| Crystal | Symmetry | System | Functional | Remark | Computed VBM–CBM gap [eV] | measured |
|---|---|---|---|---|---|---|
| SiPb | P6₃mc, no. 186 | (112̄0) slab, 6.6 Å thick film | LDA | - | 0.00 | - |
| PdAu | P4/nmm | (100) surface, 4.3 Å film | r²SCAN | - | 0.00 | - |
| In₁₂P₆As₃Bi₂Sb | P1, no. 1 | - | HSE06 | doubtful: the gap is so narrow that the bands may be crossed or inverted | 0.04 | - |
| Bi₂TeSSe | - | atomically thin sheet | HSE06 | - | 1.54 | - |
| Y₂PCl₃ | P4/mmm, no. 123 | - | PBE | - | 0.00 | - |
| ordered Mg₀.₈Cd₀.₂S | I4̄m2, no. 119 | (100) slab, 6.0 Å thick film | PBEsol | - | 2.60 | - |
| TaN | P6̄m2, no. 187 | (112̄0) slab, 8.7 Å thick film | PBE | - | 0.00 | bulk TaN (ε, hexagonal B35): band gap = 0 eV (a metal, no gap) |
| Pt2Mo-type VNi2 | Immm | (001) surface, 7.5 Å film | WC | - | 0.00 | - |
| Cu | - | (110) film, about 8 Å thick, with Au for the outermost Cu | MS2 | - | 0.00 | - |
| AuHO2 | Pmn21 | sheet, 5 layers | rVV10 | - | 0.99 | - |
| CaCl₂ | Fm3̄m, no. 225 | (111) slab, 3.8 Å thick film | SCAN | - | 5.64 | bulk CaCl2 (Pnnm): band gap = 10.5 eV (single crystal, XPS and quantum yield) |
| CdCl2 | R-3m | sheet, 5 layers | HSE06@PBE | - | 4.84 | bulk CdCl2 (R-3m): band gap = 6.4 eV (single crystal, near-normal-incidence reflectance) |
| rock-salt LiCl | Fm3̄m, no. 225 | (110) slab, 3.6 Å thick film | PBE+D3(BJ) | - | 5.20 | bulk LiCl (Fm-3m): band gap = 9.4 eV |
| TaSi2 | I4/mmm | (001) surface, 8.2 Å film | BLYP | - | 0.00 | bulk TaSi2 (P6222): band gap = 0 eV (a metal, no gap) |
| AlB₃Sb₃As | R3m, no. 160 | - | HSE06 | - | 0.50 | - |
| zinc-blende GaN | F-43m | (110) surface, 8.0 Å film | r²SCAN | - | 1.75 | bulk GaN (cubic, F-43m): band gap = 3.3 eV |
| GeS | R3m, no. 160 | (112̄0) slab, 5.6 Å thick film | PBEsol | - | 0.61 | bulk GeS (Pnma): band gap = 1.8 eV (300 K) |
| BaSnF4 | P4/nmm | sheet, 2 layers | HSE06@PBE | - | 4.35 | - |
| B2 TaW | - | (110) slab, 4.6 Å thick film | r²SCAN | - | 0.00 | - |
| Ag4SeTe | Pc | (010) surface, 4.3 Å film | HSE06@PBE | - | 2.03 | - |
| L10 NiCu | P4/mmm, no. 123 | (110) slab, 10.6 Å thick film | LDA | - | 0.00 | - |
| TiSn3Se8 | P2/m | sheet, 1 layer | PBE+D3(BJ) | - | 0.00 | - |
| alpha-cristobalite SiO2 | P41212 | (001) surface, 5.2 Å film | r2SCAN+D3(BJ) | - | 3.85 | bulk SiO2 (P3221): optical gap = 9.65 eV (low-loss EELS onset) |
| ordered In₀.₅Ga₀.₅N | P4̄m2, no. 115 | - | PBE | - | 0.19 | In0.5Ga0.5N (alloy, wurtzite, P63mc): band gap = 1.75 eV (film, 295 K, optical absorption) |
| Ti₃Co₃Si₂Ge | P6̄, no. 174 | - | r2SCAN+rVV10 | - | 0.00 | - |
| LiPd | P6̄m2, no. 187 | (112̄0) slab, 5.5 Å thick film | PBE | - | 0.00 | - |
| WC | Cmcm, no. 63 | (001) slab, 7.4 Å thick film | PBEsol | - | 0.00 | bulk WC (P-6m2): band gap = 0 eV (a metal, no gap) |
| ThTi₂O₆ | C2/m, no. 12 | (010) slab, 7.6 Å thick film | HSE06 | - | 4.75 | - |
| Pd₅Pt₃Ge₄Si₄ | Pm, no. 6 | - | PBE | - | 0.00 | - |
| VMoO₂ | P3̄m1, no. 164 | (101̄0) slab, 4.7 Å thick film | PBEsol | doubtful | 0.00 | - |
| InGa₂AlSb₃As | Cm, no. 8 | - | PBE+D3 | - | 0.00 | - |
| rock-salt AgCl | Fm3̄m, no. 225 | (001) slab, 14.0 Å thick film | PBEsol | - | 0.99 | bulk AgCl (face-centred cubic, Fm-3m): band gap = 3.3 eV |